First-principles data

Al$_2$PSb (P3m1, No. 156) was studied in DFT (PBE), where its stiffness matrix element C44 equals 28.11 GPa.
rutile VO$_2$ (100) (4.6 Å film) was studied in PET-OMat-S (machine-learned potential), where its surface energy σ equals 1.01 J/m2.
The (010) surface of PtNiGe2 (Pmc21) (6.1 Å film) was studied in DFT (PBE), where its surface energy σ equals 1.53 J/m2.
The (11-20) surface of CuPt-ordered Ga2AsSb (R3m) (6.4 Å film) was studied in DFT (PBE), where its calculated lowest direct bandgap equals 0.508 eV. As measured, bulk GaAs0.5Sb0.5 (alloy, F-43m) has a band gap of 0.81 eV.
SnSiO4 (P2) was studied in SevenNet-l3i5 (machine-learned potential), where its bulk modulus B equals 23 GPa.
Within HSEsol, Ba substituting for Ca in CaMnF4 (I4/mcm) (1 in 4) is found to have a calculated maximum gap around the Fermi energy of 4.845 eV, a calculated HOMO-LUMO energy gap ΔE$_{HL}$ of 4.845 eV, a total magnetization of the cell of 20 Bohr magnetons and a maximum site-projected spin moment of 4.204 Bohr magnetons.
Within DFT-LDA, Ga$_5$PAs$_4$ (11-20) (R3m, No. 160) (4.0 Å film) is found to have an ionization energy of 5.46 eV.
Within GFN1-xTB (tight binding), a substitutional indium impurity at the zirconium site in ZrSe$_2$ (P-3m1, No. 164) (under +1% of biaxial strain in the (0001) plane, 25% In) (remark: doubtful: it relaxed to a cell whose proportions differ from the given one's by over 8%) is found to have a calculated HOMO-LUMO energy gap ΔE$_{HL}$ of 0.000 eV.
SrIn$_2$P$_2$ (11-20) (P6$_3$/mmc, No. 194) (8.3 Å film) was studied in PET-MAD-S 1.6+D3(BJ) (machine-learned potential), where its surface energy σ equals 0.93 J/m2.
Within PBE+D3, a neutral tellurium-site vacancy in wurtzite ZnTe (36-atom cell, Zn-rich) (remark: doubtful: it includes the strain energy of another functional's geometry) is found to have a formation enthalpy of 2.61 eV.
Within DFT-LDA, body-centered cubic Mo (110) (20.1 Å film) (remark: doubtful: it includes the strain energy of another functional's geometry) is found to have a surface energy σ of 3.37 J/m2. As measured, Mo (Im-3m) has a mean surface energy of 2.6 J/m².
Within DFT (PBEsol), N substituting for O in KTaO3 (Pm-3m) (8.33% N) is found to have a total magnetization of the cell of 1 Bohr magnetons and a maximum site-projected spin moment of 0.483 Bohr magnetons.
Within DFT-LDA, a substitutional antimony impurity at the germanium site in GeSi$_3$O$_8$ (Immm, No. 71) (1 in 4) is found to have a total magnetization of the cell of 0.926 Bohr magnetons and a maximum site-projected spin moment of 0.561 Bohr magnetons.
Within DFT (PBEsol), a substitutional nitrogen impurity at the oxygen site (next to 2 Ti) in Pb$_2$ZrTiO$_6$ (Pmm2, No. 25) (1 in 24) is found to have an energy of substitution of 4.89 eV.
Within PBE+D3, a sheet of AgI-IV (3 layers) is found to have an electron affinity χ of 3.92 eV.
Within PET-OMAD-S (machine-learned potential), epsilon-AuSn$_2$ is found to have an average volume per atom of 23.9 Å3/atom. In the lab, it shows a volume of 23.72 Å³/atom (diffraction).
Within DFT (PBE), IrRhPt$_2$O$_8$ (Pmmm, No. 47) is found to have a near-Fermi-level density of states (DOS, window half-width ≈ 0.4 eV) of 0.530 states/eV per atom.
Within DFT (PBE), In$_2$CS (R3m, No. 160) is found to have a stiffness matrix element C44 of 19.74 GPa.
Within PBEsol+D3(BJ), zinc-blende GaAs (110) (F-43m, No. 216) (6.0 Å film) is found to have an ionization energy of 5.01 eV. Measurements on it find an ionisation energy of 5.4 eV (single crystal, (110) face, cleaved surface, photoelectric yield spectra).
Within DFT-LDA, NiCuAl$_2$ (100) (Imm2, No. 44) (8.2 Å film) is found to have a vacuum work function of 4.43 eV.
Within r2SCAN meta-GGA, alpha-GeTe (11-20) (R3m, No. 160) (4.2 Å film) is found to have an ionization energy of 4.74 eV.
Within DFT (PBE), SrPb$_2$Ti$_3$O$_9$ (P4mm, No. 99) is found to have a unit-cell parameter a of 3.857 Å and a lattice parameter c of 13.61 Å.
Na$_4$SiGeS$_4$O$_2$ (Cm, No. 8) was studied in DFT (PBE), where its CBM effective mass equals 0.44 mₑ.
The (010) surface of Zn2SSe (Cm) (7.8 Å film) was studied in DFT-LDA, where its calculated energy gap equals 2.64 eV.